r²SCAN+U run on triclinic NiTiO3 in P1, triclinic finished: Ni 3d electron count per atom (filled states) = 8.2, mean energy of the filled nickel 3d states measured from the valence band edge = -3.17 eV, Ti 3d electron count per atom (filled states) = 1.9, mean energy of the filled titanium 3d states measured from the valence band edge = -4.14 eV, O 2p electron count per atom (filled states) = 5.0, mean energy of the filled oxygen 2p states measured from the valence band edge = -3.57 eV
r²SCAN+U run on Sr12Co10O27 in P1 finished: effective mass of holes at an angle of 23° to [1−11] = 15 m0, hole eff. mass (13° from c) = 40 m0
r²SCAN+rVV10 run on monoclinic Rb2TiI4Cl2 in C2/m, monoclinic finished: formation enthalpy = -1.54 eV atom⁻¹
r²SCAN run on monoclinic BaYb6Si7O24 in P21/m, monoclinic finished: hole effective mass along the c axis = 6.8 m0
r²SCAN run on HgZnS2 in I-42d finished: Zn–S nearest-neighbor distance = 2.34 Å, Hg–S nearest-neighbor distance = 2.56 Å
r²SCAN run on antiferroelectric KCN finished: compression modulus = 18 GPa; vs experiment: KCN (cubic, Fm-3m): bulk modulus = 14.3 GPa (single crystal, 298 K, derived from single-crystal elastic constants)
r²SCAN+rVV10 run on orthorhombic SrI2 in Pnma, orthorhombic finished: volume = 42.3 Å^3/atom; vs experiment: volume = 42.38 Å³/atom (diffraction)
r²SCAN run on tetragonal TiCrPd6 in P4/mmm, tetragonal finished: d ln μ/d ln V of the magnetic moment μ = 0.60, K = 175 GPa
r²SCAN run on tetragonal CrPdAl2 in P4/mmm, tetragonal finished: mean Bader atomic volume of chromium = 15.5 Å3, mean Bader atomic volume of palladium = 22.5 Å3, mean Bader atomic volume of aluminum = 9.7 Å3
r²SCAN run on tetragonal LaAu2Ge2 in P4/nmm, tetragonal finished: formation enthalpy = -0.65 eV atom⁻¹
r²SCAN run on La3Ni2Ir7 in R-3m finished: Ni–Ir nearest-neighbor distance = 2.52 Å, NN Ir–Ir separation = 2.67 Å, La–Ni nearest-neighbor distance = 3.09 Å, La–Ir nearest-neighbor distance = 3.11 Å
r²SCAN run on Ba3Bi2(PO4)4 in C2/c finished: mean Bader atomic volume of barium = 23.8 Å3, mean Bader atomic volume of bismuth = 18.8 Å3, mean Bader atomic volume of phosphorus = 2.8 Å3, mean Bader atomic volume of oxygen = 15.6 Å3
r²SCAN+rVV10 run on rhombohedral ZnIn4P4S in R3m, rhombohedral finished: electron DOS effective mass = 0.11 m0, effective conduction band density of states (300 K) = 8.6e+17 cm^-3, energy distance from the lowest conduction band to the next = 0.60 eV, hole eff. mass = 0.70 m0, hole density-of-states effective mass = 1.5 m0, NV (300 K) = 4.7e+19 cm^-3
r²SCAN run on orthorhombic Cu3Zn4Ga in Pmma, orthorhombic finished: real part of the dielectric function at 633 nm = -13, dielectric loss factor ε″ at 633 nm wavelength = 30
r²SCAN run on tetragonal RhPd2Ga3 in P4/mmm, tetragonal finished: average QTAIM charge of Rh = -0.66 e, average QTAIM charge of Pd = -0.54 e, average QTAIM charge of Ga = 0.58 e
r²SCAN run on RbLuP2S6 in P-1 finished: non-SOC r2SCAN band gap = 2.98 eV